Calculated properties

Sc$_{2}$YAlSi$_{4}$O$_{14}$ (#5) | r2SCAN meta-GGA (remark: doubtful: the cell and its end members may not have kept one structure) | E$_{mix}$ (ref. ScYSi$_{2}$O$_{7}$ and ScAlSi$_{2}$O$_{7}$, both C2) 28.21 meV per atom
Ga$_{4}$Se$_{3}$S (#156), neutral V$_{\mathrm{S}}$ defect, 32-atom host supercell, chemical potentials taken from the elemental phases | r²SCAN+D3(BJ) (remark: doubtful: it includes the strain energy of another functional's geometry) | formation energy 3.75 eV
HfZrSe$_{4}$ (#166), (11-20) facet, film 5.0 angstroms in thickness | DFT (PBE) | γ$_{surf}$ -0.15 J/m2
ScBS$_{3}$ (#119), (100) facet, film 3.4 angstroms in thickness | DFT (PBE) (remark: doubtful: it includes the strain energy of another functional's geometry) | γ$_{surf}$ 0.35 J/m2
Al$_{3}$InN$_{4}$ (#156) | PET-MAD-S 1.6 (machine-learned potential) (remark: doubtful: the cell and its end members may not have kept one structure) | E$_{mix}$ (ref. AlN and InN, both P63mc) 89.56 meV per atom
ZrTiNb$_{2}$N$_{4}$ (#12), (010) facet, film 6.3 angstroms in thickness | DFT (PBE) | ⟨d$_{NN}$⟩ 2.060 Å | film thickness (nucleus to nucleus) 4.694 Å | shortest interatomic distance d$_{min}$ 1.953 Å
Y₄SeSTe₄ (Imm2), Oᵢ⁰ center, 30-atom cell, from the pure elements | r²SCAN+D3(BJ) (remark: doubtful: it includes the strain energy of another functional's geometry) | formation energy -3.91 eV
SrAg2As2 (P4/nmm), (100) surface, 4.4 Å film | revPBE+D3(BJ) | work function φ 4.04 eV
CdZn$_{4}$Se$_{5}$ (#119), (100) facet, film 8.1 angstroms in thickness | DFT (PBEsol) | ⟨d$_{NN}$⟩ 2.421 Å | film thickness (nucleus to nucleus) 6.615 Å | shortest interatomic distance d$_{min}$ 2.392 Å
chromium diantimonide (#58), (010) facet, film 10.1 angstroms in thickness | DFT-LDA (remark: doubtful: it includes the strain energy of another functional's geometry) | γ$_{surf}$ 1.20 J/m2
β-indium monoselenide (#194), I$_{\mathrm{Se}}$ defect, site fraction 1/16 | PBE+D3(BJ) | unit-cell parameter a 4.060 Å | unit-cell parameter c 16.88 Å | ⟨d⟩ from the doped site to its 3 NNs 2.977 Å | ΔV$_{atom}$/V$_{atom}$ 1.468 %
PbSn4Te5 (I4/mmm), (110) surface, 9.7 Å film | HSE06 hybrid DFT | calculated min. direct gap 0.780 eV
MnZn (#221), (110) facet, film 12.7 angstroms in thickness | DFT-LDA (remark: not the ground state) | work function φ 4.53 eV
InSb$_{3}$Te$_{6}$ (#160), I$_{\mathrm{Te}}$ defect (site 2 of 6), site fraction 1/24 | r²SCAN+D3(BJ) | unit-cell parameter a 4.279 Å | unit-cell parameter c 62.03 Å | ⟨d⟩ from the doped site to its 3 NNs 3.214 Å | ΔV$_{atom}$/V$_{atom}$ 1.400 %
GaAlSe$_{3}$ (#9), (010) facet, film 13.7 angstroms in thickness | DFT (PBE) | conduction band minimum below the vacuum level 4.54 eV
α-bismuth(III) oxide, (010) facet, film 16.2 angstroms in thickness | DFT (PBEsol) | valence band maximum below the vacuum level 5.07 eV
InGa3TeSe3 (P3m1), P substituting for Se (site 2 of 3), 1 in 12 | DFT-LDA (remark: doubtful: it includes the strain energy of another functional's geometry) | substitutional energy 1.57 eV
copper dialuminide (#65), (010) facet, film 11.6 angstroms in thickness | revPBE+D3(BJ) | mean density of states in a window of roughly ±0.2 eV centred on E$_{F}$ 0.370 states/eV per atom
RbAuBr$_{3}$ (#12), (010) facet, film 7.5 angstroms in thickness | PBEsol+D3 | calculated bandgap energy 1.08 eV
CoAg (#166) | DFT (PBEsol) | unit-cell parameter a 2.672 Å | unit-cell parameter c 13.34 Å
InLiO (#65), with -0.8% equibiaxial strain parallel to (110) in the ordered crystal's frame | DFT-LDA | unit-cell parameter a 4.112 Å | b lattice parameter 4.181 Å | unit-cell parameter c 4.388 Å
Fe5Co4Ni (P4/mmm), (110) surface, 5.9 Å film | r2SCAN meta-GGA | work function φ 4.97 eV
Sr$_{3}$CaAs$_{2}$H$_{2}$ (#69) | DFT (PBE) | E$_{mix}$ (ref. Sr$_{2}$AsH and Ca$_{2}$AsH, both P4/mmm) 14.06 meV per atom
CdZnS2 (P3m1) | HSE06@PBE | calculated bandgap energy 2.39 eV
AuCu2AsS4 (P-42m) | PBE+D4 | mean density of states in a window of roughly ±0.4 eV centred on E$_{F}$ 0.477 states/eV per atom
orthorhombic Cu₂SeSO₈ (No. 38) | DFT (PBEsol) | mean bond length at the S site for 4-fold coordination 1.492 Å
In$_{2}$Al$_{2}$As$_{3}$Sb (#160), Si$_{\mathrm{Sb}}$ defect, site fraction 1/4 | MACE-MPA-0 (machine-learned potential) | substitutional energy 0.55 eV
MgCdS$_{2}$ (#156), (11-20) facet, film 8.2 angstroms in thickness | DFT-LDA | conduction band minimum below the vacuum level 4.13 eV
Cd4ZnTe5 (R3m), (11-20) surface, 9.1 Å film | HSE06 hybrid DFT | calculated min. direct gap 2.230 eV; vs observed: bulk Cd4ZnTe5 (alloy, F-43m): band gap = 1.57 eV (300 K, optical transmission cut-on)
ZrTa$_{2}$C$_{3}$ (#164), (10-10) facet, film 8.3 angstroms in thickness | DFT (PBEsol) | ⟨d$_{NN}$⟩ 2.087 Å | film thickness (nucleus to nucleus) 7.035 Å | shortest interatomic distance d$_{min}$ 1.994 Å
B1 zinc oxide | r2SCAN meta-GGA | unit-cell parameter a 4.278 Å; vs observed: a = 4.28 Å (rock salt, high-pressure allotrope)
GaAlN$_{2}$ (#160), neutral V$_{\mathrm{N}}$ defect (next to 3 Al and 1 Ga), 28-atom host supercell, chemical potentials taken from the elemental phases | LAK (remark: doubtful: it includes the strain energy of another functional's geometry) | formation energy 6.00 eV